PBE0 gives the fluorine-nitrogen pair (F_{O}–N_{O}) in sinoite (disilicon dinitride oxide) (remark: F_O–N_O(-2) has rearranged away from the named sites) a binding energy Eb for F_{O}^-1 + N_{O}^-1 ⇌ (F_{O}–N_{O})^-2 (energy released on pairing) of -0.41 eV.
r2SCAN gives a dilute Al dopant in vanadium iridium boride (V2IrB2) in Pnnm, No. 58 (remark: it replaces Ir; with a chemical potential of -0.35 eV for the replaced atom) a solution energy referenced to the solute's elemental chemical potential of -0.22 eV.
HSE06 predicts that a phosphorus self-interstitial (P_{i}) in calcium indium phosphide (Ca3InP3) in Pnma, No. 62 (remark: further charges may be stable) has a (+3/+1) level relative to the valence band maximum of 0.30 eV, a (+3/+1) level's depth below the conduction band minimum of 1.37 eV, a (+1/0) level relative to the valence band maximum of 0.65 eV, a (+1/0) level's depth below the conduction band minimum of 1.03 eV, a (0/-1) level relative to the valence band maximum of 1.28 eV and a (0/-1) level's depth below the conduction band minimum of 0.40 eV.
r2SCAN with HSE06 band edges gives Fe on Mg's site in ilmenite-type MgGeO3 in R-3 a ZPL position for hole capture by a center of charge 0 of 3.48 eV, a reorganization energy for hole capture by the q = 0 defect of 0.88 eV, an average phonon energy for hole capture in charge state 0 of 78 meV, a Huang–Rhys factor S (lower bound, hole capture, q = 0) of 11.2, a classical barrier ΔEb for non-radiative hole capture in the 0 charge state of 1.94 eV and a vertical emission energy for radiative hole capture by the 0 state of 2.61 eV.
HSE06 predicts that Ti2BrCl3 in Pmn21 has a calculated monolayer bandgap Eg of 2.64 eV.
HSE06 gives Zr migration by the interstitial mechanism in SnO in P4/nmm (tetragonal, charge +2) (remark: In r2SCAN a form with the displaced host atom further from the guest, or the host further rearranged, lies up to 0.6 eV below the lowest compact form; The lowest form's or the saddle's largest moves, in the smaller cell and then in HSE06, add up to over 0.8 Å, so HSE06's value is less sure) an energy barrier for migration within the (0 0 1) plane of 1.92 eV.
r2SCAN gives the magnesium-vacancy pair (Mg_{Al}–V_{Al}) in theta-aluminium oxide (remark: Mg_Al–v_Al(-4) may not be converged; Mg_Al–v_Al can rearrange into a lower defect; v_Al(-3) may not be converged) a binding energy Eb for Mg_{Al}^-1 + V_{Al}^-3 ⇌ (Mg_{Al}–V_{Al})^-4 (energy released on pairing) of -0.92 eV.
r2SCAN predicts that the (0001) surface plane of barium magnesium iron hydride (BaMg2FeH8) in P-3m1, No. 164 (terminated by 3 H over Mg, from the bulk band edges) has an ionization energy of 4.43 eV.
r2SCAN with HSE06 band edges predicts that the magnesium vacancy (V_{Mg}) in ordered Mg0.25Zn0.75S in P-43m, No. 215 (remark: further charges may be stable) has a full width at half maximum of the emission band at 300 K for electron capture at charge -1 of 0.41 eV.
HSE06 predicts that the (1 0 0) surface plane of magnesium vanadium oxide (Mg2V3O8) in C2/m, No. 12 (terminated by Mg over 2 O, from the bulk band edges) has an electron affinity (EA) of 3.00 eV.
r2SCAN+rVV10 with HSE06 band edges predicts that a nitrogen dopant on a selenium site (N_{Se}) in AsHgInSe in R3m, No. 160 (in the growth that favours it most) has an E_form (EF at midgap) of 3.49 eV.
r2SCAN+rVV10 predicts that NiGeS3 in Amm2 has a calculated monolayer bandgap Eg of 0.73 eV and a calculated monolayer direct band gap of 0.86 eV.
r2SCAN gives antiperovskite Ca3OSn(1 1 0) in Pm-3m, No. 221 (terminated by a half-occupied layer of Ca over CaSnO) (remark: The ionisation energy lies outside the usual range, so it may be wrong) a surface energy γ of 0.94 J/m2.
r2SCAN gives gallium(III) fluoride(11-20) in R-3c, No. 167 (terminated by 2 F over F) a F surface-atom displacement along the outward normal, referenced to the slab center of 0.37 Å.
r2SCAN predicts that the (2-1-13) surface plane of calcium titanium oxide (Ca2Ti7O16) in R-3, No. 148 (terminated by 5 O over 3 O, from the bulk band edges) has an electron affinity (EA) of 4.13 eV.
HSE06 predicts that a beryllium dopant on a boron site (Be_{B}) in okayamalite (B2Ca2O7Si) has a (0/-1) level relative to the valence band maximum of 1.43 eV and a (0/-1) level's depth below the conduction band minimum of 6.30 eV.
r2SCAN with HSE06 band edges predicts that P on Si's site in CaAl2SiO6 in Cc has a (+1/-1) level relative to the valence band maximum of 4.71 eV and a (+1/-1) level's depth below the conduction band minimum of 1.94 eV.
DD-RSH-CAM predicts that the selenium vacancy (V_{Se}) in 3R-tungsten(IV) selenide in R3m, No. 160 (site 3a at 0 0 0.25) has a (0/-1) level relative to the valence band maximum of 1.14 eV and a (0/-1) level's depth below the conduction band minimum of 0.40 eV.
r2SCAN with HSE06 band edges gives an indium dopant on a cadmium site (In_{Cd}) in sodium cadmium uranium nitride (Na4CdU3N8) in R-3m, No. 166 (in equilibrium with the phases into which the crystal would decompose) (remark: further charges may be stable) a defect formation energy of the +1 charge state for EF at the valence band edge of -1.47 eV and a defect formation energy of the 0 charge state for EF at the valence band edge of 0.44 eV.
r2SCAN with HSE06 band edges predicts that Sn on In's site in InAl7N8 in Cm (in equilibrium with the phases into which the crystal would decompose) (remark: further charges may be stable) has a defect formation energy of the +1 charge state for EF at the valence band edge of -2.21 eV and a defect formation energy of the -1 charge state for EF at the valence band edge of 6.76 eV.
r2SCAN with HSE06 band edges gives a gold-on-yttrium antisite (Au_{Y}) in yttrium gold antimonide (Y3Au3Sb4) in I-43d, No. 220 (remark: further charges may be stable) a number of unpaired electrons in the 0 charge state of 0.00, a number of unpaired electrons in the -1 charge state of 1 and a number of unpaired electrons in the -2 charge state of 0.00.
r2SCAN with HSE06 band edges gives the silicon vacancy (V_{Si}) in Ca3In2O12Si3 in Ia-3d, No. 230 (remark: further charges may be stable) a (-3/-4) level relative to the valence band maximum of 4.05 eV and a (-3/-4) level's depth below the conduction band minimum of 1.61 eV.
r2SCAN gives a self-trapped hole (STH) in AlAsSeZn in R3m, No. 160 (remark: no self-trapped carrier was found) a trapping energy of 0.00 eV.
r2SCAN+rVV10 gives a substitutionally disordered alloy of AgGa(Te1−xSx)2 (x = 0.375) in I-42d, No. 122 a mixing energy of 31.4 meV per atom, an interaction parameter of mixing Ω_mix of 0.268 eV per shared site, a ρ of 5.67 g/cm³ and an excess volume relative to Vegard's law of -0.4 %.
r2SCAN gives ordered BaHf0.25Ti0.75O3(1 1 0) in I4mm, No. 107 (terminated by a half-occupied layer of O over Ba2HfTiO2, from the bulk band edges) an electron affinity (EA) of 4.35 eV.
r2SCAN gives the (0 0 1) surface plane of barium ruthenium germanide (BaRu2Ge2) in Fddd, No. 70 (terminated by 2 Ru over BaGe2 and, on the other side, terminated by BaGe2 over 2 Ru) a γ_avg of 1.81 J/m2 and a mean tensile surface stress τ (in-plane average) of 1.2 N/m.
r2SCAN+rVV10 predicts that BrSeY in Pmmn, No. 59 has a calculated monolayer bandgap Eg of 2.86 eV and a calculated monolayer direct band gap of 2.88 eV.
r2SCAN with HSE06 band edges predicts that a fluorine dopant on an oxygen site (F_{O}) in strontium calcium oxide (SrCa2O3) in P-3m1, No. 164 (site 1b at 0 0 0.5, in the growth that favours it most) has a defect formation energy of the +1 charge state for EF at the valence band edge of -3.42 eV and a defect formation energy of the 0 charge state for EF at the valence band edge of 1.55 eV.
r2SCAN gives intermetallic NaAu2(1 1 1) in Fd-3m, No. 227 (terminated by a half-occupied layer of Au over Na) an isotropic surface stress f (tensile positive) of 1.0 N/m.
r2SCAN predicts that the beryllium-hydrogen pair (Be_{B}–H_{i}) in hexagonal boron nitride has a metastable (0/-1) level relative to the valence band maximum of 4.52 eV and a metastable (-1/-2) level relative to the valence band maximum of 2.73 eV.
r2SCAN+U gives manganese(II) metasilicate in C2/c, No. 15 a V/N of 11.6 Å3/atom. Measurements on MnSiO3 (P-1) find a volume of 11.60 Å³/atom (diffraction).
r2SCAN gives the (1 0 0) surface plane of calcium silver nitride (Ca6Ag16N) in Im-3m, No. 229 (terminated by a half-occupied layer of Ca2Ag4 over 4 Ag) a Ca surface-atom displacement along the outward normal, referenced to the slab center of -0.13 Å and an Ag surface-atom displacement along the outward normal, referenced to the slab center of -0.09 Å.